DFT results

A sheet of In2SeS was studied in DFT-PBE (remark: without LO-TO splitting), where its highest phonon wavenumber at q = 0 (without LO–TO splitting) equals 261 cm-1. orthorhombic ordered Mg0.75Zn0.25O in #65 was studied in DFT-PBE (remark: without LO-TO splitting), where its highest phonon wavenumber at q = 0 (without LO–TO splitting) equals 546 cm-1. orthorhombic CuAuTe in #63 was studied in DFT-PBE (remark: without LO-TO splitting), where its highest phonon wavenumber at q = 0 (without LO–TO splitting) equals 247 cm-1. Within MACE-MPA-0 (machine-learned potential), orthorhombic Sr2ScNbO6 in #25 (remark: without LO-TO splitting) is found to have a highest phonon wavenumber at q = 0 (without LO–TO splitting) of 761 cm-1. ZrVSiGe in Pm was studied in PET-MAD-S 1.6 (machine-learned potential) (remark: without LO-TO splitting), where its highest phonon wavenumber at q = 0 (without LO–TO splitting) equals 397 cm-1. Within MACE-MPA-0 (machine-learned potential), trigonal CoPdPt in #156 (remark: without LO-TO splitting) is found to have a highest phonon wavenumber at q = 0 (without LO–TO splitting) of 233 cm-1. cubic Laves phase Au2Pb (-1.6% isotropic strain within the (001) plane) was studied in PET-OMAD-S (machine-learned potential) (remark: without LO-TO splitting), where its highest phonon wavenumber at q = 0 (without LO–TO splitting) equals 180 cm-1. Within MACE-MPA-0 (machine-learned potential), trigonal Pt3Ni4Ge3Si in #156 (remark: without LO-TO splitting) is found to have a highest phonon wavenumber at q = 0 (without LO–TO splitting) of 329 cm-1. Within PET-OMat-S (machine-learned potential), trigonal FeCoMn in #156 (remark: without LO-TO splitting) is found to have a highest phonon wavenumber at q = 0 (without LO–TO splitting) of 286 cm-1. tetragonal In3SbP2 in #119 (-1.5% biaxial strain in (110), no Poisson relaxation) was studied in DFT-r2SCAN (remark: without LO-TO splitting), where its highest phonon wavenumber at q = 0 (without LO–TO splitting) equals 313 cm-1. Experimentally, In3SbP2 (alloy, F-43m) has a highest zone-centre phonon of 295 cm⁻¹ (film, room-temperature Raman scattering). Within GFN1-xTB (tight binding), SnSi3 in P3m1 (on the lattice of GeSi3) (remark: without LO-TO splitting) is found to have a highest phonon wavenumber at q = 0 (without LO–TO splitting) of 502 cm-1. L10 NiFe in #123 (-4.5% biaxial strain in (001), no Poisson relaxation) was studied in PET-OMat-S (machine-learned potential) (remark: without LO-TO splitting), where its highest phonon wavenumber at q = 0 (without LO–TO splitting) equals 316 cm-1. tetragonal barium ferroniobate in #123 was studied in PET-OMat-S (machine-learned potential) (remark: not the ground state; without LO-TO splitting), where its highest phonon wavenumber at q = 0 (without LO–TO splitting) equals 659 cm-1. Within SevenNet-l3i5 (machine-learned potential), trigonal HfSiC2 in #156 (remark: without LO-TO splitting) is found to have a highest phonon wavenumber at q = 0 (without LO–TO splitting) of 833 cm-1. Within DFT-PBEsol, TiWC in P3m1 (remark: without LO-TO splitting) is found to have a highest phonon wavenumber at q = 0 (without LO–TO splitting) of 689 cm-1. Within DFT-PBE, tetragonal ordered Hf0.5Ti0.5O2 in #119 (remark: without LO-TO splitting) is found to have a highest phonon wavenumber at q = 0 (without LO–TO splitting) of 660 cm-1. Within DFT-PBE, ScGaAlN3 in P3m1 (on the lattice of ScInAlN3) (remark: without LO-TO splitting) is found to have a highest phonon wavenumber at q = 0 (without LO–TO splitting) of 602 cm-1. Within DFT-PBEsol, orthorhombic GaAl2Sb3 in #44 (uniaxial strain ε = +2.25% along [010]) (remark: without LO-TO splitting) is found to have a highest phonon wavenumber at q = 0 (without LO–TO splitting) of 309 cm-1. Within PET-OMat-S (machine-learned potential), tetragonal LaTeCl in #129 (remark: without LO-TO splitting) is found to have a highest phonon wavenumber at q = 0 (without LO–TO splitting) of 226 cm-1. Within DFT-PBE, a sheet of FeSe (+2% uniaxial strain along a shortest lattice vector) (remark: doubtful; without LO-TO splitting) is found to have a highest phonon wavenumber at q = 0 (without LO–TO splitting) of 328 cm-1. orthorhombic MgCdZn2O4 in #38 (+1.5% strain along the [010] axis, no transverse cell relaxation) was studied in DFT-PBE (remark: without LO-TO splitting), where its highest phonon wavenumber at q = 0 (without LO–TO splitting) equals 548 cm-1. Within PET-OMat-S (machine-learned potential), rhombohedral Zr2Ta3 in #166 (remark: without LO-TO splitting) is found to have a highest phonon wavenumber at q = 0 (without LO–TO splitting) of 156 cm-1. PbBi2Te4 in I-4m2 was studied in GFN1-xTB (tight binding) (remark: without LO-TO splitting), where its highest phonon wavenumber at q = 0 (without LO–TO splitting) equals 156 cm-1. YSc2In2N5 in R3m was studied in MACE-MPA-0 (machine-learned potential) (remark: without LO-TO splitting), where its highest phonon wavenumber at q = 0 (without LO–TO splitting) equals 563 cm-1.